DFT results

DD-RSH-CAM run on scheelite-type CaMoO4 (#88), chromium atom occupying a calcium lattice site, 1/4 substitution finished: computed maximum gap around the Fermi energy = 5.061 eV, computed electronic gap between occupied and empty levels = 5.061 eV, total magnetic moment per cell = 4 μB, largest on-site spin moment = 3.445 μB; vs expt.: undoped CaMoO4 (I41/a): band gap = 4.76 eV (single crystal, optical absorption edge)
r2SCAN run on ordered Ga0.2Al0.8N (100) (#82), d_slab = 13.9 Å finished: E_vac − E_CBM = 4.73 eV